Computed values

Experiment gives unstrained BaSi2 (P-3m1) a volume of 25.20 Å³/atom (diffraction).
Q: What does PET-OMat-S (machine-learned potential) give for trigonal BaSi<sub>2</sub> (under uniaxial strain of +1.2% in the [0001] direction)?
A: The volume is 25.9 Å³ per atom.

Task: estimate the HSE06 hybrid DFT result for CdO<sub>2</sub>S<sub>2</sub>Sr<sub>2</sub>Zn in Cm.
Answer: average electron effective mass 0.29 m_0

Q: What does r2SCAN meta-GGA give for Cu3TaS3Te in R3m (remark: without LO-TO splitting)?
A: The highest optical phonon frequency at Γ is 417 1/cm.

Experiment gives unstrained ZrGeO4 (I41/a) a volume of 10.41 Å³/atom (diffraction).
Task: estimate the DFT (PBEsol) result for ZrGeO4 in I41/amd (-1% biaxial strain in the (001) plane).
Answer: volume 11.6 Å³ per atom

Task: estimate the v2-sregTM result for HfP<sub>2</sub>S<sub>2</sub>Zr in Imm2 (with the lattice vectors of HfZrAs<sub>2</sub>S<sub>2</sub>).
Answer: density of electronic states g(E) within roughly 0.2 eV on either side of the Fermi level 0.169 states/eV per atom

Task: estimate the HSE06 hybrid DFT result for Ga3B2P3Sb2 in R3m (+1% biaxial strain in the (0001) plane, other dimensions held).
Answer: density of electronic states g(E) within roughly 0.2 eV on either side of the Fermi level 0.060 states/eV per atom, E<sub>strained</sub> − E<sub>unstrained</sub> 2.487 meV per atom and mean in-plane stress (negative in compression) 1.967 GPa

Experimentally, unstrained MgO (rocksalt, Fm-3m) has a band gap of 7.5 eV (direct).
Task: estimate the PBE0 result for rock salt MgO (under uniaxial strain of +0.8% in the [110] direction).
Answer: calculated band gap 7.15 eV

Task: estimate the r2SCAN meta-GGA result for NbRu<sub>4</sub>TaTi<sub>2</sub> in P4/mmm.
Answer: volume 15.1 Å³ per atom

Task: estimate the DFT (PBEsol) result for Ag<sub>2</sub>Al<sub>2</sub>CuPt in C2 (remark: without LO-TO splitting).
Answer: highest optical phonon frequency at Γ 416 1/cm

Q: What does r2SCAN+SOC give for Ge<sub>3</sub>Pt<sub>2</sub>Ti in Pm (remark: doubtful: it includes the strain energy of another functional's geometry)?
A: The E<sub>form</sub> is -0.42 eV atom⁻¹.

Task: estimate the DFT (PBEsol) result for Cu<sub>2</sub>MgSc<sub>3</sub> in P4/mmm.
Answer: lowest zone-center optical phonon frequency (negative if imaginary) 90.54 1/cm, ab-plane electron-phonon resistivity at 300 K 30.40 micro-ohm cm, e-ph resistivity at 300 K (I ∥ c) 44.90 micro-ohm cm, total EPC strength λ 0.405 and conduction-electron mean free path at 300 K 4.709 nm

Q: What does r2SCAN meta-GGA give for MgO<sub>6</sub>Zn<sub>5</sub> in P3m1?
A: The density is 5.240 g/cm^3, the average nearest-neighbour interatomic distance is 1.970 Å, the a is 3.243 Å, the unit-cell parameter c is 15.56 Å and the avg. NN distance at the O site (4 neighbors) is 1.973 Å.

Task: estimate the DFT (PBEsol) result for AgCo<sub>4</sub>Ta in F-43m.
Answer: C44 108.0 GPa, maximum local spin moment 0.828 μB, Poisson's ratio (Hill) 0.303, polycrystalline longitudinal sound velocity 5.470 km/s, aggregate shear-wave velocity V<sub>S</sub> 2.907 km/s and Debye temperature (elastic) 420.8 K

Task: estimate the r2SCAN meta-GGA result for AgCCuY<sub>2</sub> in P4/mmm.
Answer: E<sub>form</sub> -0.28 eV atom⁻¹

Task: estimate the DFT-LDA result for Ga<sub>3</sub>P<sub>4</sub>Sb in P3m1.
Answer: density of electronic states g(E) within roughly 0.2 eV on either side of the Fermi level 0.312 states/eV per atom

Task: estimate the PET-OMat-S (machine-learned potential) result for Ag<sub>2</sub>SrTe<sub>2</sub> in P-3m1 (remark: without LO-TO splitting).
Answer: highest optical phonon frequency at Γ 124 1/cm